{"compound": "Zr₅SiN₈", "space_group": "I4̄", "method": "HSE06@PBE", "computed E_gap [eV]": 2.50}
{"compound": "GaAlBN3", "space_group": "Cm", "system": "at 4 GPa", "method": "r²SCAN", "computed E_gap [eV]": 1.98}
{"compound": "YScO3", "space_group": "P3m1", "method": "PBEsol", "computed E_gap [eV]": 3.53, "experimental value": "YScO3 (phase not stated): band gap 5.8 eV (film, co-sputtered on Ge)"}
{"compound": "Na3LiNb4O12", "space_group": "C2", "method": "rev-vdW-DF2", "computed E_gap [eV]": 3.70}
{"compound": "CdPTe3", "space_group": "C2/m", "system": "-4.5% biaxial strain in the (001) plane", "method": "PBE+D3(BJ)", "remark": "doubtful: the gap is so narrow that the bands may be crossed or inverted", "computed E_gap [eV]": 0.03}
{"compound": "HfNi₃Si₂Ge₂", "space_group": "Pm", "system": "at 3 GPa", "method": "PBE", "computed E_gap [eV]": 0.00}
{"compound": "MgGeN2", "space_group": "P3m1", "system": "+3% uniaxial strain along [0001]", "method": "PBEsol", "computed E_gap [eV]": 0.15, "experimental value": "MgGeN2 (Pna21): band gap 4.28 eV (film, optical transmittance)"}
{"compound": "intermetallic Ti₂PtCu", "space_group": "P4/mmm", "method": "r2SCAN+SOC", "computed E_gap [eV]": 0.00}